compound  symmetry  case  functional  remark  result  lab value
TiCu3  Pm-3m  -  r²SCAN+rVV10  -  atomic volume 12.9 Å^3/atom  -
thallium(I) orthovanadate (Tl₃VO₄)  No. 44  -0.75% uniaxial strain along [100]  r²SCAN  -  atomic volume 19.6 Å^3/atom  -
Ta₄CuPtAl₄  No. 38  -  r²SCAN+rVV10  -  near-Fermi-level density of states (DOS, window half-width ≈ 0.2 eV) 0.513 states/eV per atom  -
Sr₂O₅I  No. 5  -  PBEsol  -  atomic volume 18.0 Å^3/atom  -
ZrTiAu  No. 107  -  PBEsol  -  lowest q = 0 optical phonon frequency ν_opt (minus sign if imaginary) 111.2 1/cm  -
cadmium oxide (CdO)  No. 87  -  PBEsol+D3  -  atomic volume 19.1 Å^3/atom  CdO (Fm-3m): volume 12.95 Å³/atom (diffraction)
Sn₇S₅Se₂  No. 166  -  LDA  doubtful: it includes the strain energy of another functional's geometry  enthalpy of formation -0.50 eV per atom  -
tin (Sn)  No. 189  -  HSE06  -  near-Fermi-level density of states (DOS, window half-width ≈ 0.2 eV) 0.521 states/eV per atom  -
K₂MgZn₂Se₄  No. 12  -  PBEsol  -  static dielectric constant κ 14.5  -
BaSrSc₂Te₆  No. 8  -  LDA  -  calculated band gap 1.08 eV  -
nitrogen (N)  No. 2  -  rVV10  -  atomic volume 19.2 Å^3/atom  -
CrB-type YSi  Cmcm  -  optPBE-vdW  -  lowest q = 0 optical phonon frequency ν_opt (minus sign if imaginary) 143.0 1/cm  -